{"compound": "monoclinic RuCoSi2(001)", "space_group": "P21, monoclinic", "system": "13.7 Å slab", "method": "LDA", "computed E_g [eV]": 0.0}
{"compound": "orthorhombic ordered GaP0.4As0.6", "space_group": "Imm2, orthorhombic", "expt.": "GaP0.4As0.6 (alloy, F-43m): band gap = 1.91 eV (300 K)", "method": "PBE", "computed E_g [eV]": 1.0}
{"compound": "A-type La2O3", "system": "neutral vacant La site, 30-atom host supercell, O-rich regime", "method": "r2SCAN", "formation energy [eV]": 4.4}
{"compound": "BaPbZr2O6", "space_group": "Pmm2", "system": "Sr substituting for Ba, 1 in 4", "method": "LDA", "remark": "doubtful: it includes the strain energy of another functional's geometry", "substitution energy E_sub [eV]": 0.2}
{"compound": "monoclinic Bi4Sb4S6TeSe5", "space_group": "Pm, monoclinic", "method": "r2SCAN+D3(BJ)", "average nearest-neighbor distance around Te (CN = 3) [angstrom]": 3.002, "average nearest-neighbor distance around Se (CN = 3) [angstrom]": 2.796}
{"compound": "monoclinic Hf3NbS8", "space_group": "P2/m, monoclinic", "system": "neutral vacant Hf site (site 1 of 3), supercell of 24 atoms", "method": "PBEsol", "DOS near E_F (about ±0.4 eV) [states/eV per atom]": 0.549}
{"compound": "tetragonal ThOs2Si2", "space_group": "I4/mmm, tetragonal", "system": "Au dopant on an Os site, 1 out of 10", "method": "SevenNet-l3i5 (machine-learned potential)", "substitution energy E_sub [eV]": 0.9}
{"compound": "orthorhombic MnSO4", "space_group": "Cmcm, orthorhombic", "method": "PBE", "net spin moment [μB/atom]": 0.8}